TaWSe₂Te₂ (space group P6̄m2, No. 187) | LDA | density of states within about 0.2 eV of the Fermi energy: 0.547 states/eV per atom
Cs₂TiF₆ (cesium hexafluorotitanate) (space group P3̄m1, No. 164), under uniaxial strain of +1.2% in the [11̄00] direction | LDA | cell volume per atom: 16.8 A^3/atom; vs observed: unstrained Cs2TiF6 (P-3m1): volume 18.59 Å³/atom (295 K, diffraction)
HfZrNi₂Si₄ (space group Pm, No. 6), (001)-plane biaxial strain: -3% | PET-OMat-S (machine-learned potential) | cell volume per atom: 14.1 A^3/atom
MnFe₄ (space group I4/mmm, No. 139), (001)-plane biaxial strain: -2% | SCAN | density of states within about 0.2 eV of the Fermi energy: 1.099 states/eV per atom | spin polarisation in the vicinity of the Fermi level: -8.23 % | max. atomic spin moment ms: 2.571 μ_B
BN (boron nitride), two-dimensional (2D) nanosheet, biaxially strained in plane by +1% | HSE06 | calculated lowest direct bandgap: 6.015 eV
InSbNAs (space group P3m1, No. 156) | GGA-PBE | enthalpy of formation: 0.35 eV atom⁻¹
La₃NaAu₂O₆ (space group C2/m, No. 12) | PBEsol0 | calculated lowest direct bandgap: 4.771 eV
GaBAs₂ (space group R3m, No. 160) | SevenNet-l3i5 (machine-learned potential) | cell volume per atom: 18.5 A^3/atom
GeSi₂N₄ (space group Imma, No. 74), (001)-plane biaxial strain: -1.6% | GFN1-xTB (tight binding) | cell volume per atom: 9.2 A^3/atom
CuAlCl₂Br₂ (space group Cm, No. 8), under uniaxial strain of +1% in the [010] direction | LDA | electron effective mass m*: 0.36 m_0
ordered Ga₀.₅Al₀.₅N (space group P3m1, No. 156), (0001)-plane biaxial strain: +3.6% | MACE-MPA-0+D3(BJ) (machine-learned potential) | cell volume per atom: 11.6 A^3/atom
L12 ScPt3 (space group Pm-3m) | r²SCAN+rVV10 | density of states within about 0.2 eV of the Fermi energy: 0.655 states/eV per atom | average Fermi velocity: 4.080 10⁵ m/s | Voigt–Reuss–Hill shear modulus: 105.2 GPa | E_VRH: 273.4 GPa | c11: 331.0 GPa | c12: 175.7 GPa